DFT results

Hf3SSe5 [R3], biaxial ε_∥ = +1%, (0001) plane / SCAN / theoretical E_g^dir: 1.576 eV
Sc3YO6 [R3] / r2SCAN / theoretical E_g^dir: 4.930 eV
t-HfO2, uniaxial [001] strain of +1%, laterally clamped / PBEsol / theoretical E_g^dir: 4.689 eV; vs measured: unstrained HfO2 (phase not stated): smallest direct gap 5.9 eV
CaLi2GeO4 [I-42m], biaxial ε_∥ = -1.5%, (001) plane / PW91 / theoretical E_g^dir: 4.341 eV
argutite (GeO2), biaxial ε_∥ = +1.6%, (001) plane / GW (G₀W₀@PBE) / theoretical E_g^dir: 4.002 eV; vs measured: unstrained GeO2 (rutile, P42/mnm): band gap 4.6 eV (single crystal, spectroscopic ellipsometry)
NiRb2Te2 [Immm], +3% shear deformation between [100] and [010] / HSEsol / theoretical E_g^dir: 2.124 eV
YTeCl [P63mc] / PBE0@PBE / theoretical E_g^dir: 3.684 eV
TiZrO4 [P2/c] / mBJ / theoretical E_g^dir: 3.830 eV; vs measured: TiZrO4 (alloy, Pbcn): band gap 3.65 eV (diffuse reflectance at room temperature)
ScAl3O6 [P-3m1], at 12 GPa / HSE06 / theoretical E_g^dir: 6.342 eV
NaAsSeTe [P3m1], on the lattice of NaSbSeTe / AM05 / theoretical E_g^dir: 0.471 eV
InAlGa2Y2N6 [P1] / HSE06@PBE / theoretical E_g^dir: 3.606 eV
Al4ScYN6 [Cm] / r2SCAN / theoretical E_g^dir: 3.148 eV
Ba2STe [R-3m] / PBEsol / theoretical E_g^dir: 1.754 eV
InScSiGeO7 [P1], biaxial ε_∥ = +1.2%, (001) plane / r2SCANh / theoretical E_g^dir: 4.853 eV
SnSe2 [I-42d], lattice parameters set to SnS2 values / HSE06 / theoretical E_g^dir: 1.833 eV; vs measured: unstrained SnSe2 (CdI2 type (C6), P-3m1): smallest direct gap 1.62 eV (direct transition, optical absorption)
GaScN2 [P3m1] / PBE / theoretical E_g^dir: 2.172 eV
Al3GaIn2N6 [Cm], +1.5% shear deformation between [100] and [010] / PBE+D3 / theoretical E_g^dir: 1.714 eV
2H-SiGe / B3LYP / theoretical E_g^dir: 1.680 eV
anti-CdCl2-type Cs2O, biaxial ε_∥ = +2.4%, (0001) plane / PBEsol+D3(BJ) / theoretical E_g^dir: 2.052 eV; vs measured: unstrained Cs2O (R-3m): smallest direct gap 2.2 eV (powder, 4.2 K, optical absorption)
AlGaInAs3 [Imm2] / HSEsol / theoretical E_g^dir: 1.010 eV
ZrHfCl8 [P2] / r2SCAN / theoretical E_g^dir: 4.003 eV
Zr3TiO6Se2 [Pm], at 3 GPa / LDA / theoretical E_g^dir: 0.961 eV
4H-SiC [P63mc], starting from P63mc structure 1 / GW (G₀W₀@PBE) / theoretical E_g^dir: 4.274 eV; vs measured: SiC (cubic, F-43m): smallest direct gap 6.0 eV (300 K)
ZrNBr, two-dimensional (2D) nanosheet, strained +1% along both in-plane axes / HSE06 / theoretical E_g^dir: 3.075 eV
NbTaO5 [Pmc21], uniaxial strain ∥ [010]: -0.75% / HSE06@PBE / theoretical E_g^dir: 4.553 eV
SnGeSi2O8 [Cmm2], uniaxial [100] strain of -3%, laterally clamped / PBE / theoretical E_g^dir: 2.447 eV
γ-Si3N4 / PBE0 / theoretical E_g^dir: 5.423 eV; vs measured: band gap 4.8 eV (cubic spinel, powder, soft X-ray absorption and emission spectroscopy)
AlInP2 [P-4m2], uniaxial strain ∥ [001]: -0.5% / PBE0@PBE / theoretical E_g^dir: 3.149 eV; vs measured: Al0.5In0.5P (alloy, F-43m): smallest direct gap 2.61 eV (film, 6e+17 carriers per cm³, p-type cladding layer in laser structure, photoreflectance)
Ag5PS4Cl2 [Amm2] / PBE0@PBE / theoretical E_g^dir: 3.642 eV
MoSSe [P-6m2], biaxial ε_∥ = +1.6%, (0001) plane / PBE+SOC / theoretical E_g^dir: 0.570 eV
WMo3Te8 [Imm2], at 4.5 GPa / r2SCAN+rVV10 / theoretical E_g^dir: 1.013 eV
PtSSe, sheet, +4.8% biaxial strain in its plane / GLLB-SC / theoretical E_g^dir: 1.927 eV